Ti₃SiCN in P3̄m1, No. 164, Ge incorporated on the C sublattice (Ge_C), substitution level 1/8 by r²SCAN+rVV10 => substitutional energy 4.63 eV
InKRb₂F₆ in I4/m, No. 87 by r2SCAN meta-GGA => unit cell dimension a 6.350 angstrom, length of lattice vector c 9.262 angstrom; vs measured: a = 6.421, c = 9.101 Å (270 K, diffraction)
MgCu3Zn2, (10-10) film, about 11 Å thick, with Pt for the outermost Cu by r2SCAN meta-GGA => workfunction 4.48 eV
ordered TaW₀.₈Mo₀.₂ in P4/mmm, No. 123, Hf incorporated on the Ta sublattice (Hf_Ta) (site 3 of 3), substitution level 1/20 by MACE-MPA-0 (machine-learned potential) => substitutional energy 0.56 eV